First-principles data

SOGGA run on Zn₂ZrAl [P4/mmm, No. 123] finished: volume = 16.2 Å³/atom
DFT (PBEsol) run on ZnIrBa₂O₆ [Fm3̄m, No. 225], -1% biaxial strain in the (001) plane (remark: not the ground state) finished: volume = 12.9 Å³/atom
LAK run on HfSb₂ [I4/mcm, No. 140] finished: volume = 24.9 Å³/atom; vs measured: HfSb2 (Pnnm): volume = 24.00 Å³/atom (diffraction)
r2SCAN meta-GGA run on ordered MgS₀.₂Se₀.₂Te₀.₆ [R3m, No. 160], +0.8% uniaxial strain along [0001] finished: volume = 29.9 Å³/atom